First-principles data

DFT-PBE run on tetragonal ordered Ga0.4Al0.6As (#119), at 6 GPa finished: a = 3.960 angstrom, c lattice constant = 27.89 angstrom, density = 4.518 g/cm^3, average nearest-neighbor distance = 2.420 angstrom, mean bond length between the As site and its 4 nearest neighbours = 2.422 angstrom
DFT-PBE run on monoclinic Hf2WTiO8 (#12), +1.6% biaxial strain in the (010) plane finished: a = 9.793 angstrom, b lattice parameter = 6.160 angstrom, c lattice constant = 4.877 angstrom, density = 8.092 g/cm^3, average nearest-neighbor distance = 2.033 angstrom, minimum first-shell coordination distance d_min of Hf = 2.068 angstrom
DFT-PBEsol run on tetragonal Li2PtZn (#123) (remark: doubtful) finished: a = 3.201 angstrom
DFT-PBEsol run on tetragonal TiS2 (#137), at 4 GPa finished: a = 4.132 angstrom, c lattice constant = 5.943 angstrom, density = 3.666 g/cm^3, average nearest-neighbor distance = 2.382 angstrom, mean bond length between the S site and its 2 nearest neighbours = 2.382 angstrom; vs lab value: TiS2 (P-3m1) at ambient pressure: density 3.21 g/cm³ (polycrystal)
DFT-r2SCAN run on tetragonal W2Mo2GeSi7 (#99) finished: a = 3.223 angstrom, c lattice constant = 15.72 angstrom, density = 8.426 g/cm^3, average nearest-neighbor distance = 2.590 angstrom, minimum first-shell coordination distance d_min of Ge = 2.640 angstrom, distance from Ge to its farthest first-shell neighbor = 2.680 angstrom
DFT-PBEsol run on monoclinic GeSiN2O (#9), +2% uniaxial strain along [010] finished: a = 9.107 angstrom, b lattice parameter = 5.758 angstrom, c lattice constant = 4.984 angstrom, density = 3.678 g/cm^3, average nearest-neighbor distance = 1.700 angstrom, minimum first-shell coordination distance d_min of Ge = 1.765 angstrom
DFT-PBEsol run on MgZn2O3 (P3m1), at 8 GPa finished: a = 3.177 angstrom, c lattice constant = 7.724 angstrom, density = 4.995 g/cm^3, average nearest-neighbor distance = 1.937 angstrom, minimum first-shell coordination distance d_min of Mg = 1.929 angstrom, distance from Mg to its farthest first-shell neighbor = 1.939 angstrom
DFT (LDA) run on Pb2ZrTiO6 (P4mm) finished: a = 3.967 angstrom, c lattice constant = 8.290 angstrom, density = 8.268 g/cm^3, average nearest-neighbor distance = 2.057 angstrom
DFT-PBEsol run on rhombohedral ordered GaP0.6As0.4 (#160), -1% uniaxial strain along [0001] finished: a = 3.914 angstrom, c lattice constant = 47.37 angstrom, density = 4.687 g/cm^3, average nearest-neighbor distance = 2.367 angstrom, minimum first-shell coordination distance d_min of P = 2.341 angstrom, distance from P to its farthest first-shell neighbor = 2.378 angstrom
DFT-PBE run on rhombohedral CuInC2O6 (#148) finished: a = 4.856 angstrom, c lattice constant = 16.07 angstrom, density = 4.528 g/cm^3, average nearest-neighbor distance = 1.490 angstrom
DFT-PBE run on BaAl2HfO6 (P4/mmm) finished: a = 3.771 angstrom, c lattice constant = 7.519 angstrom, density = 7.234 g/cm^3, average nearest-neighbor distance = 2.011 angstrom
DFT-PBE run on rhombohedral ordered In0.5Ga1.5O3 (#146), -1.2% uniaxial strain along [0001] finished: a = 5.203 angstrom, c lattice constant = 13.71 angstrom, density = 6.506 g/cm^3, average nearest-neighbor distance = 1.973 angstrom, minimum first-shell coordination distance d_min of In = 2.108 angstrom, distance from In to its farthest first-shell neighbor = 2.285 angstrom
DFT-PBEsol run on trigonal WHf2SiO8 (#156), at 4 GPa finished: a = 5.784 angstrom, c lattice constant = 10.13 angstrom, density = 3.941 g/cm^3, average nearest-neighbor distance = 1.758 angstrom, minimum first-shell coordination distance d_min of W = 1.836 angstrom, distance from W to its farthest first-shell neighbor = 1.854 angstrom
DFT-PBEsol run on tetragonal Zn6S5Se (#115), +1.5% uniaxial strain along [110] finished: a = 3.840 angstrom, c lattice constant = 16.10 angstrom, density = 4.418 g/cm^3, average nearest-neighbor distance = 2.335 angstrom, minimum first-shell coordination distance d_min of S = 2.328 angstrom, distance from S to its farthest first-shell neighbor = 2.329 angstrom
DFT-PBE run on tetragonal ordered CsCl0.5Br0.5 (#99), -0.5% biaxial strain in the (001) plane finished: a = 4.271 angstrom, c lattice constant = 25.85 angstrom, density = 4.026 g/cm^3, average nearest-neighbor distance = 3.696 angstrom, minimum first-shell coordination distance d_min of Br = 3.748 angstrom, distance from Br to its farthest first-shell neighbor = 3.752 angstrom
DFT-r2SCAN run on rhombohedral TiTa2NbN4 (#160), at 2 GPa finished: a = 3.070 angstrom, c lattice constant = 30.36 angstrom, density = 11.23 g/cm^3, average nearest-neighbor distance = 2.159 angstrom, minimum first-shell coordination distance d_min of Ta = 2.165 angstrom, distance from Ta to its farthest first-shell neighbor = 2.185 angstrom
DFT-r2SCAN run on wurtz-stannite Li2CdSnS4, +1.5% biaxial strain in the (010) plane finished: a = 8.126 angstrom, b lattice parameter = 6.874 angstrom, c lattice constant = 6.629 angstrom, density = 3.347 g/cm^3, average nearest-neighbor distance = 2.432 angstrom, minimum first-shell coordination distance d_min of Li = 2.431 angstrom; vs lab value: Li2CdSnS4 (Pmn21): a = 7.955, b = 6.968, c = 6.489 Å (296 K, diffraction, on the paper's own axes)
DFT-PBE run on trigonal CdHgAsCl (#156), at 0.5 GPa finished: a = 4.521 angstrom, c lattice constant = 7.043 angstrom, density = 5.639 g/cm^3, average nearest-neighbor distance = 2.627 angstrom, minimum first-shell coordination distance d_min of Hg = 2.531 angstrom, distance from Hg to its farthest first-shell neighbor = 2.531 angstrom
DFT-r2SCAN run on orthorhombic AgCu3O2 (#64), +2% biaxial strain in the (001) plane finished: a = 5.899 angstrom, b lattice parameter = 6.978 angstrom, c lattice constant = 8.289 angstrom, density = 6.434 g/cm^3, average nearest-neighbor distance = 1.888 angstrom, minimum first-shell coordination distance d_min of O = 1.826 angstrom
DFT-PBEsol run on 4H-SiC, -0.8% biaxial strain in the (11-20) plane finished: a = 3.067 angstrom, c lattice constant = 10.01 angstrom, density = 3.246 g/cm^3, average nearest-neighbor distance = 1.877 angstrom, minimum first-shell coordination distance d_min of Si = 1.876 angstrom, distance from Si to its farthest first-shell neighbor = 1.886 angstrom; vs lab value: unstrained SiC (4H, P63mc): a = 3.08 Å (may contain about 1 at% Al, X-ray diffraction), density 3.16 g/cm³
DFT-PBEsol run on rock-salt NbN finished: a = 4.382 angstrom, density = 8.438 g/cm^3, average nearest-neighbor distance = 2.191 angstrom; vs lab value: a = 4.388 Å (fcc), density 8.43 g/cm³ (B1 (NaCl))
DFT-PBE run on tetragonal ordered In0.5Ga0.5N (#115) finished: a = 3.378 angstrom, c lattice constant = 4.841 angstrom, density = 6.388 g/cm^3, average nearest-neighbor distance = 2.040 angstrom
DFT-PBE run on α-FeSO4, -2.4% uniaxial strain along [100] finished: a = 5.182 angstrom, b lattice parameter = 8.181 angstrom, c lattice constant = 6.834 angstrom, density = 3.482 g/cm^3, average nearest-neighbor distance = 1.582 angstrom, minimum first-shell coordination distance d_min of O = 1.481 angstrom; vs lab value: unstrained FeSO4 (α, CrVO4 type, Cmcm): density 3.65 g/cm³ (powder, X-ray density)
DFT-PBE run on orthorhombic PdNiGeSi (#31) finished: a = 3.361 angstrom, b lattice parameter = 5.713 angstrom, c lattice constant = 6.028 angstrom, density = 7.629 g/cm^3, average nearest-neighbor distance = 2.407 angstrom